First-principles data

## LaPa3N4 (Cmmm), (110) surface
r2SCAN meta-GGA results
specific surface energy: 1.56 J/m²

## orthorhombic tin(II) oxide (#63)
HSE06+D3 results
V/N: 19.9 Å3/atom
experiment: SnO (P4/nmm): volume = 17.46 Å³/atom (diffraction)

## triclinic Na₃Li(C₂O₄)₂ (#1)
r²SCAN+rVV10 results
calculated energy gap: 3.74 eV

## rhombohedral NaLa₂Pt₃As₃ (#167)
r2SCAN meta-GGA results
K0: 96 GPa

## trigonal Mg₃AsP (#156)
HSE06 with spin-orbit coupling where it matters, at 300 K results
hole density-of-states effective mass (HSE06): 0.62 m_0

## Sc2Ge3Cl12 (P31m)
r²SCAN+rVV10 results
V/N: 26.5 Å3/atom

## tetragonal Zr₉Si₇O₃₂ (#121)
r2SCAN meta-GGA results
shear modulus μ: 86 GPa
modulus of elasticity in tension: 229 GPa

## rhombohedral V₄Mo₃Tc(11-23) surface (#166)
r2SCAN meta-GGA results
specific surface energy: 3.29 J/m²